Crystal	Symmetry	System	Functional	Remark	Highest Γ-point phonon frequency [cm-1]	lab value
LaAgZn	P-6m2, No. 187	-	vdW-DF	without LO-TO splitting	171	-
mercury thiogallate	P-42m, No. 111	-	GGA-PBE	without LO-TO splitting	325	-
TaWMoP₃	Cm, No. 8	-	PET-MAD-S 1.6 (machine-learned potential)	without LO-TO splitting	396	-
BaNCSCl	P2₁/m, No. 11	-1.5% uniaxial strain along [010]	GGA-PBE	without LO-TO splitting	2077	-
CuSnAl₄O₈	C2/m, No. 12	-	SevenNet-l3i5 (machine-learned potential)	without LO-TO splitting	649	-
In₂Ga₂AsSb₃	R3m, No. 160	-	PET-OMAD-S (machine-learned potential)	without LO-TO splitting	237	-
W₂GeSi₃	Cmmm, No. 65	-1% uniaxial strain along [100]	SevenNet-0 (machine-learned potential)	without LO-TO splitting	346	-
wurtzite SiGe	P63mc	+3% biaxial strain in the (0001) plane	Tersoff (force field)	without LO-TO splitting	432	Si0.5Ge0.5 (diamond-type random alloy, Fd-3m): highest zone-centre phonon = 490 cm⁻¹ (film, 300 K, Raman scattering)
3R-copper indium oxide	-	+1.6% biaxial strain in the (11-20) plane	r²SCAN	without LO-TO splitting	642	unstrained CuInO2 (3-layer polytype, R-3m): highest zone-centre phonon = 678 cm⁻¹ (powder, Raman)
Cd₂SeTe	P-4m2, No. 115	-	bond-order (force field)	without LO-TO splitting	218	-
GeSi₁₁	Pmm2, No. 25	-	GGA-PBEsol	without LO-TO splitting	505	-
MgZnGe₂O₆	R3, No. 146	-	SevenNet-l3i5 (machine-learned potential)	without LO-TO splitting	658	-